Simulation summary

When tetragonal ordered Ti0.5Zr0.5O2 [P-4m2] (lattice parameters set to HfZrO4 values) is calculated with DFT-PBE, the average distance from each atom to its closest neighbor is 2.016 Å and the mean Ti-site bond distance (CN = 4) is 1.992 Å.

We ran MACE-MPA-0 (machine-learned potential) on Cu2ScGaO4 [P-3m1] and found that its C44 is 25.57 GPa.

We ran DFT-PBEsol on orthorhombic Ti2NbVSi8 [C222] and found that its N(E) within ~0.4 eV of E_F is 0.314 states/eV per atom.

We ran DFT-PBEsol on beta-GeTe and found that its isotropic Poisson ratio (VRH) is 0.180, its speed of sound (longitudinal, polycrystalline) is 4.266 km/s, its v_t (polycrystal) is 2.666 km/s and its Θ_D (elastic) is 296.2 K. Experimentally, GeTe (R3m) has a Poisson's ratio of 0.27 (resonant ultrasound spectroscopy at room temperature), a longitudinal speed of sound of 3.3 km/s (polycrystal, resonant ultrasound spectroscopy), a transverse speed of sound of 1.8 km/s (polycrystal, resonant ultrasound spectroscopy) and a Debye temperature of 166 K (calorimetric, low-temperature limit).

We ran DFT-PBEsol on hexagonal Pt6SiGe2 [P-6] and found that its density ρ is 16.64 g cm⁻³, its average distance from each atom to its closest neighbor is 2.460 Å, its unit cell dimension a is 6.661 Å, its c-axis length is 3.491 Å and its average distance from the Pt site to the atoms in its nearest-neighbour shell is 2.702 Å.

We ran PET-MAD-S 1.6 (machine-learned potential) on tetragonal Ag6ZnIn [P4/mmm] and found that its formation energy is -0.02 eV atom⁻¹.

When monoclinic GeSi2O6 [C2] (+2% axial strain in the [001] direction) is calculated with DFT (r2SCAN) (remark: without LO-TO splitting), the highest phonon wavenumber at q = 0 (without LO–TO splitting) is 1125 cm^-1.

When tetragonal HfTaC2 [P4/mmm] is calculated with LDA+SOC, the N(E) within ~0.2 eV of E_F is 0.279 states/eV per atom and the mean Fermi velocity ⟨v_F⟩ is 7.629 10⁵ m/s.

When YInN2 [P-3m1] is calculated with DFT-PBEsol, the conduction-band effective mass is 0.30 m_0.

We ran optB88-vdW on monoclinic ordered W0.5Mo0.5Te2 [P2_1/m] ((001) biaxial strain, ε = +2.4%) and found that its N(E) within ~0.4 eV of E_F is 0.364 states/eV per atom.

We ran DFT (LDA) on HfTa2C3 [P-3m1] (-1.5% uniaxial strain along [1-100]) and found that its calculated bandgap energy is 0.00 eV.

We ran WC on an isolated sheet of FeBi2Se4 and found that its N(E) within ~0.2 eV of E_F is 0.535 states/eV per atom, its DOS spin polarization near E_F is -90.99 % and its largest single-site spin moment (m_max) is 3.253 Bohr magnetons.